First-principles data

CdBeSSe (P-4m2) by hybrid DFT (HSE06) => theoretical band gap Eg 2.69 eV
CaTiSb2 (R3m, No. 160) by DFT (r2SCAN) => a 4.097 angstrom, c 21.99 angstrom, ρ_calc 5.166 g/cm3, average nearest-neighbor distance 2.901 angstrom
Hf3NbAl2C2 (P3m1, No. 156) by optB88-vdW => mean density of states in a window of roughly ±0.2 eV centred on EF 0.345 states/eV per atom
CuNbAl2 (P4/mmm, No. 123) by r²SCAN+rVV10 => mean density of states in a window of roughly ±0.2 eV centred on EF 0.258 states/eV per atom, mean magnitude of the group velocity on the Fermi surface 6.078 10⁵ m/s, directionally averaged bare plasma frequency 4.784 eV, unscreened plasma energy in the basal plane 4.756 eV, c-axis unscreened plasma energy 4.840 eV, orientationally averaged ρλ figure of merit 17.03 10⁻¹⁶ Ω m²
Tl4AsBi3 (P-43m, No. 215) by SevenNet-0 (machine-learned potential) => heat of formation 0.18 eV atom⁻¹
W2MnRu (Fm-3m, No. 225) by HSE12 (remark: doubtful: the cell isn't fully relaxed) => mean density of states in a window of roughly ±0.2 eV centred on EF 0.689 states/eV per atom, spin polarization around the Fermi energy 39.61 %, maximum site-projected spin moment 3.698 Bohr magnetons
ordered Mg0.5Zn0.5O (Pmmn, No. 59), biaxially strained by +2% in the (100) plane by MGGAC => theoretical minimum vertical band gap 3.606 eV; vs experiment: Mg0.5Zn0.5O (alloy, P63mc): band gap = 4.5 eV (film)
lead(II) sulfide (P2_1/m, No. 11) by DFT (PBEsol) (remark: doubtful) => total (electronic + ionic) dielectric constant 36.0; vs experiment: PbS (rock salt, Fm-3m): static permittivity = 169
NiAu3 (I4/mmm) by vdW-DF-C09 => volume 15.5 Å³ per atom
Rb2SeBr4I2 (C2/m, No. 12) by r²SCAN+D4+SOC => directionally averaged hole effective mass (harmonic mean) 1.026 m_e
RbScIn2I6 (R3) by DFT (r2SCAN) (remark: doubtful) => average electron effective mass 3.56 m_e
CaGeTe2 (P4/mmm, No. 123) by hybrid DFT (HSE06) => ρ_calc 5.142 g/cm3, average nearest-neighbor distance 3.094 angstrom, a 4.375 angstrom, c 6.207 angstrom, average distance from the Ge site to its 6 nearest neighbors 3.097 angstrom
AgGaSTe (I2_12_12_1, No. 24) by GW (G0W0@PBEsol) => theoretical band gap Eg 1.33 eV
germanium selenide (I4/mmm, No. 139), at p = 2 GPa by TM => mean density of states in a window of roughly ±0.2 eV centred on EF 0.159 states/eV per atom, mean magnitude of the group velocity on the Fermi surface 6.070 10⁵ m/s
Ni2PtAg3Bi6 (R-3), -0.5% biaxial strain in the (0001) plane by DFT (r2SCAN) => out-of-plane strain normal to (0001) 0.583 %
Zn4SeS2Te (Cm, No. 8) by HISS => theoretical band gap Eg 2.14 eV